{"formula": "Na₂KSbCl₆", "sg": "R3", "case": "substitutional Rb on the Na site (RbNa) (site 1 of 2), 1/8 substitution", "xc": "r²SCAN", "remark": "doubtful: it includes the strain energy of another functional's geometry", "substitutional energy [eV]": 0.0}
{"formula": "Ga₄ZnIr₃Ca₂", "sg": "P4̄m2", "case": "neutral interstitial C atom (Cᵢ), 30-atom supercell, referenced to the pure elements", "xc": "LDA", "remark": "doubtful: it includes the strain energy of another functional's geometry", "ΔEf [eV]": 1.5}
{"formula": "ordered Ta₀.₇₅Nb₀.₂₅Co₂", "sg": "P4̄m2", "case": "neutral Nb on the Ta site (NbTa) (next to 12 Co and 4 Ta), cell size N_atoms = 24", "xc": "N12", "DOS within ~0.4 eV of EF [states/eV per atom]": 1.588, "near-EF spin polarization [%]": -3.80, "net spin magnetization integrated over the cell [Bohr magnetons]": 1.966, "highest spin moment of any atom [Bohr magnetons]": 0.144}
{"formula": "Zr2Sb", "sg": "I4/mmm", "case": "neutral Zr vacancy (8-fold site), 30-atom cell", "xc": "r²SCAN", "average outward displacement of the defect's nearest neighbors [Å]": -0.122, "displacement d_max of the most displaced host atom [Å]": 0.246}
{"formula": "Zn₁₁Y₃", "sg": "C2/m", "case": "neutral Y self-interstitial (Yᵢ), cell size N_atoms = 28", "xc": "GGA-PBEsol", "DOS within ~0.4 eV of EF [states/eV per atom]": 0.409}
{"formula": "Cu₂Ag₇", "sg": "C2/m", "case": "(100) face, 13.0 Å thick layer", "xc": "HSE", "electron work function [eV]": 4.0}
{"formula": "Sn₇GaAg₂Au₂", "sg": "P1", "case": "pair arrangement: intermediate", "xc": "HSE", "remark": "doubtful: it includes the strain energy of another functional's geometry", "pairwise interaction energy ΔE_int (positive = repulsive) [eV]": -0.034}
{"formula": "ordered In₀.₆Al₀.₄As₀.₂Sb₀.₈", "sg": "C2", "case": "substitutional Si on the Sb site (SiSb) (site 3 of 4), 1/12 substitution", "xc": "HSE", "substitutional energy [eV]": 1.6}
{"formula": "NaCl-type cadmium sulfide", "case": "substitutional Sb on the Cd site (SbCd), 25% Sb substitution", "xc": "LDA (VWN)", "remark": "doubtful", "net spin magnetization integrated over the cell [Bohr magnetons]": 0.000, "highest spin moment of any atom [Bohr magnetons]": 0.000}
{"formula": "Ga₂Ni₂Sr", "sg": "Fddd", "case": "(010) face, 7.8 Å thick layer", "xc": "LDA", "DOS within ~0.2 eV of EF [states/eV per atom]": 0.582}
{"formula": "CsInBr2", "sg": "C2/c", "case": "neutral Br vacancy, 32-atom cell", "xc": "DD-r2SCANH", "remark": "doubtful", "theoretical largest gap near EF [eV]": 2.316}
{"formula": "Bi₃Ag₂Au₃", "sg": "P6₃/mcm", "case": "substitutional In on the Ag site (InAg), 1/8 substitution", "xc": "HSE", "DOS within ~0.4 eV of EF [states/eV per atom]": 0.322}
{"formula": "Ga₄GeSb₂Te", "sg": "I4̄2m", "xc": "GGA-PBEsol", "remark": "without LO-TO splitting", "ω_max(Γ) [cm^-1]": 266}
{"formula": "ZnLiBO₃", "sg": "P1̄", "xc": "r²SCAN", "length of lattice vector a [Å]": 5.060, "b-axis length [Å]": 6.005, "lattice parameter c [Å]": 7.988}
{"formula": "TaTiMoAl8Ni", "sg": "P3m1", "xc": "r²SCAN", "density ρ [g/cm^3]": 5.574, "average distance from each atom to its closest neighbor [Å]": 2.554, "length of lattice vector a [Å]": 5.124, "lattice parameter c [Å]": 7.853, "average bond length from Ta to its 16 closest atoms [Å]": 2.941, "average bond length from Ti to its 16 closest atoms [Å]": 2.937}
{"formula": "CuAu₅Ca₆", "sg": "Cmmm", "case": "neutral Ca on the Au site (CaAu) (site 1 of 3), cell size N_atoms = 36", "xc": "r²SCAN", "DOS within ~0.4 eV of EF [states/eV per atom]": 0.616}
{"formula": "potassium tetrabromoplatinate(II)", "sg": "P4/mmm", "observed": "a = 7.35, c = 4.326 Å (cell quoted from ICSD 6063)", "xc": "GGA-PBEsol", "remark": "doubtful", "lattice parameter c [Å]": 4.338}
{"formula": "Ga4NP2Sb", "sg": "P3m1", "case": "(11-20) surface, 3.8 Å film", "xc": "GGA-PBEsol", "surface energy σ [J/m²]": 0.3}
{"formula": "In2Ga6Se7S", "sg": "Cm", "xc": "r2SCAN+D4", "formation energy per atom [eV atom⁻¹]": -0.7}
{"formula": "AlZnCa₄", "sg": "P4/mmm", "case": "(110) face, 7.8 Å thick layer", "xc": "GGA-PBEsol", "theoretical energy gap [eV]": 0.0}
{"formula": "PoSe₃", "sg": "Im3̄m", "case": "(001) face, 17.6 Å thick layer", "xc": "r²SCAN", "remark": "doubtful: the k-mesh, or the interpolation on it, may be too coarse", "surface energy σ [J/m²]": 0.2}
{"formula": "ordered GaP₀.₈Sb₀.₂", "sg": "R3m", "xc": "r²SCAN", "length of lattice vector a [Å]": 3.949, "lattice parameter c [Å]": 48.47}
{"formula": "InPt₂Sr₂", "sg": "C2/c", "case": "(010) face, 11.9 Å thick layer", "xc": "GGA-PBEsol", "theoretical energy gap [eV]": 0.0}
{"formula": "Y₃MgN", "sg": "R3̄c", "xc": "r2SCAN+D3(BJ)", "formation energy per atom [eV atom⁻¹]": -0.9}